Simulation summary

| Compound | Space group | System | Method | Remark | Result | experiment |
|---|---|---|---|---|---|---|
| YMn2C2 | I4/mmm | spins alternating (110) planes | GGA-PBEsol | - | volume per atom 11.3 Å^3/atom | - |
| triclinic C4H5BrClN3 | No. 2 | +1.5% equibiaxial strain in (001) | HSE06+D3 | - | a 5.955 angstrom; lattice parameter b 7.427 angstrom; cell length c 8.343 angstrom; crystal density 2.011 g cm⁻³; mean nearest-neighbor separation 1.236 angstrom; minimum first-shell distance around Br 1.869 angstrom | - |
| cubic NaCaSb | No. 216 | - | MS2 | - | conduction-band effective mass 0.52 mₑ | - |
| NaCl-type YTe | - | - | HSE | - | volume per atom 28.8 Å^3/atom | volume 28.30 Å³/atom (diffraction) |
| tetragonal Y2CoNi3Si4 | No. 115 | - | MS-PBEl | - | magnetic moment per atom 0.07 μB/atom | - |
| C8H8N4O2 | P21/c | - | rVV10 | - | calculated E_gap 4.16 eV | - |
| Zr2Fe8Co13B6 | Fm-3m | - | GGA-PBE | - | a 10.64 angstrom | - |
| Zr4N5 | I4/m | - | r²SCAN | - | a 7.263 angstrom; cell length c 4.460 angstrom; crystal density 6.139 g cm⁻³; mean nearest-neighbor separation 2.190 angstrom; minimum first-shell distance around N 2.185 angstrom; d_max from N to its first coordination shell 2.406 angstrom | - |
| orthorhombic Ir2PtNiSi4 | No. 38 | - | PET-OMat-S (machine-learned potential) | - | volume per atom 13.5 Å^3/atom | - |
| ZnCd3SeTe3 | Amm2 | - | r²SCANh | - | calculated E_gap 1.56 eV | - |
| cubic CoTa | No. 221 | - | HSE | not the ground state | mean density of states in a window of roughly ±0.2 eV centred on E_F 0.180 states/eV per atom; spin polarization around the Fermi energy 24.88 %; highest spin moment of any atom 1.841 μB | - |
| monoclinic Pd2Cd | No. 12 | using the Pd2In cell parameters | GGA-PBEsol | - | mean density of states in a window of roughly ±0.2 eV centred on E_F 0.472 states/eV per atom; polycrystalline shear modulus in the Voigt-Reuss-Hill approximation 44.84 GPa; aggregate Young's modulus Y (VRH) 121.4 GPa; polycrystalline Poisson's ratio ν (Hill average) 0.354; polycrystalline longitudinal sound velocity 4.216 km/s; shear sound speed (polycrystalline) 2.005 km/s | - |
| trigonal Hg3Zn3Se4Te2 | No. 156 | - | PET-MAD-S 1.6 (machine-learned potential) | - | volume per atom 27.9 Å^3/atom | - |
| Cu2Ni3Sn2 | Cm | +1.5% shear strain between [100] and [010] | LDA | - | mean density of states in a window of roughly ±0.2 eV centred on E_F 0.644 states/eV per atom | - |
| tetragonal AgAsF4 | No. 123 | - | HSE | - | calculated direct gap E_g,dir 3.547 eV; median photon energy hν for optical transitions 9.056 eV | - |
| monoclinic HgPb2SnTe4 | No. 10 | - | GGA-PBEsol | - | volume per atom 31.1 Å^3/atom | - |
| tetragonal MnFe5Al6 | No. 123 | - | LDA | - | mean density of states in a window of roughly ±0.4 eV centred on E_F 1.180 states/eV per atom; spin polarization around the Fermi energy -45.90 %; highest spin moment of any atom 1.988 μB | - |
| tetragonal CrNi6Bi | No. 123 | - | r²SCAN | doubtful | mean density of states in a window of roughly ±0.2 eV centred on E_F 1.035 states/eV per atom; spin polarization around the Fermi energy 13.95 % | - |
| MgBe7S5Se3 | P3m1 | - | r²SCAN | - | conduction-band effective mass 0.51 mₑ | - |
| monoclinic C8H2Cl4O4 | No. 12 | at a pressure of 6 GPa | rVV10 | - | calculated E_gap 3.03 eV | - |
| SnSe | - | sheet, +3% biaxial strain in its plane | LDA | - | E_vac − E_VBM 4.85 eV | - |
| triclinic C28H30O2S2 | No. 2 | - | HSE06+D3(BJ) | - | calculated E_gap 1.43 eV | - |
| monoclinic BaAl4S7 | No. 15 | - | r²SCAN | doubtful | hole effective mass (harmonic mean over directions) 1.065 mₑ | - |
| trigonal BaMoAsO6 | No. 163 | - | r²SCAN | - | volume per atom 14.5 Å^3/atom | - |